Calculations on VBiSe4 [P-6m2] (+1.5% biaxial strain in the (0001) plane) with PBE+D3(BJ) yield an atomic volume of 23 Å3/atom.
Calculations on Al4GaAs4Sb [R3m] with DFT (PBE) yield an atomic volume of 25 Å3/atom.
Calculations on AlCdS2Cl [P2/m] with r²SCAN+D3(BJ) yield an atomic volume of 22 Å3/atom.
With DFT (PBEsol), we obtain for TiKSe2 [R3m] an atomic volume of 23 Å3/atom.
Calculations on PbSnSrBaO6 [Pmm2] with DFT (PBE) yield an atomic volume of 15 Å3/atom.
With DFT (LDA), we obtain for Pt9Re [P-6m2] an atomic volume of 15 Å3/atom.
With GFN1-xTB (tight binding), we obtain for CSi5 [I-4m2] an atomic volume of 18 Å3/atom.
With DFT (PBEsol), we obtain for SnAl2BaO6 [I-42m] an atomic volume of 11 Å3/atom.
With PBE+D3(BJ), we obtain for Sn2ReMoS8 [P3m1] (+3% biaxial strain in the (0001) plane) an atomic volume of 21 Å3/atom.
With MACE-MPA-0+D3(BJ) (machine-learned potential), we obtain for 3R-MoSSe [R3m] (-1% biaxial strain in the (0001) plane) an atomic volume of 18 Å3/atom.
In experiments on Ir (Fm-3m) at ambient pressure, the volume is 14.15 Å³/atom (diffraction). Calculations on iridium (at 12 GPa) with GFN1-xTB (tight binding) yield an atomic volume of 15 Å3/atom.
With PET-OMat-S (machine-learned potential), we obtain for TiTaWCo9 [P3m1] (-2.4% uniaxial strain along [0001]) an atomic volume of 12 Å3/atom.
With rigid-ion Morse (force field), we obtain for Zn3MgO4 [Amm2] (+0.75% uniaxial strain along [001]) an atomic volume of 12 Å3/atom.
Experiment gives Ag2Se (P212121) a volume of 19.80 Å³/atom (diffraction). Calculations on silver(I) selenide [Pn-3m] with DFT (PBEsol) yield an atomic volume of 30 Å3/atom.
As measured, Ba3AlAs3 (Cmce) has a volume of 32.33 Å³/atom (200 K, diffraction). With MACE-MPA-0 (machine-learned potential), we obtain for Ba3AlAs3 [Cmce] an atomic volume of 33 Å3/atom.
Calculations on PdIrMn6 [P-6m2] (+0.8% uniaxial strain along [0001]) with DFT (PBE) yield an atomic volume of 12 Å3/atom.
In the lab, Ga2Y (P6/mmm) shows a volume of 21.10 Å³/atom (diffraction). Calculations on Ga2Y [P6/mmm] with LAK yield an atomic volume of 21 Å3/atom.
Calculations on W3Ta2C2N3 [P3m1] (+0.5% biaxial strain in the (0001) plane) with DFT (PBEsol) yield an atomic volume of 10 Å3/atom.
Calculations on SnPbO2S [I4mm] with DFT (PBEsol) yield an atomic volume of 17 Å3/atom.
Experiment gives Mo5Si3 (I4/mcm) a volume of 14.17 Å³/atom (diffraction). Calculations on tetragonal pentamolybdenum trisilicide with DFT (PBE) yield an atomic volume of 15 Å3/atom.
Experiment gives SnO2 (P42/mnm) a volume of 11.91 Å³/atom (diffraction). With DFT (PBEsol), we obtain for rutile stannic oxide an atomic volume of 12 Å3/atom.
With DFT (PBE), we obtain for Zn2BeCdSe2Te2 [Cmm2] an atomic volume of 26 Å3/atom.
As measured, unstrained YN (Fm-3m) has a volume of 14.65 Å³/atom (diffraction). Calculations on rocksalt yttrium mononitride [Fm-3m] (+0.8% uniaxial strain along [110]) with RPBE yield an atomic volume of 15 Å3/atom.
Calculations on MoW2S9 [P-3m1] with DFT (r2SCAN) yield an atomic volume of 25 Å3/atom.
Experimentally, GaFe3 (Pm-3m) has a volume of 12.45 Å³/atom (diffraction). With WC, we obtain for L12 GaFe3 [Pm-3m] an atomic volume of 12 Å3/atom.
In experiments on unstrained Na2CO3 (C2/m), the volume is 11.52 Å³/atom (diffraction). Calculations on Na2CO3 [C2/m] (-1% biaxial strain in the (010) plane) with PET-MAD-S 1.6 (machine-learned potential) yield an atomic volume of 11 Å3/atom.
Calculations on Ag2Cu3 [R-3m] with MACE-MPA-0 (machine-learned potential) yield an atomic volume of 15 Å3/atom.
Calculations on SnGe3S4 [Pm] (-0.5% uniaxial strain along [100]) with optB88-vdW yield an atomic volume of 23 Å3/atom.
Calculations on Zn2Mg3O5 [R-3m] (+3% uniaxial strain along [0001]) with DFT (PBE) yield an atomic volume of 10 Å3/atom.
With DFT (PBEsol), we obtain for NiFeMn [Imm2] (remark: doubtful) an atomic volume of 10 Å3/atom.
With DFT (r2SCAN), we obtain for Nb2Cr2CN [P4mm] (-2.25% biaxial strain in the (001) plane) an atomic volume of 11 Å3/atom.
Calculations on AlGa4As5 [I-4] (-0.8% biaxial strain in the (001) plane) with PET-OMat-S (machine-learned potential) yield an atomic volume of 24 Å3/atom.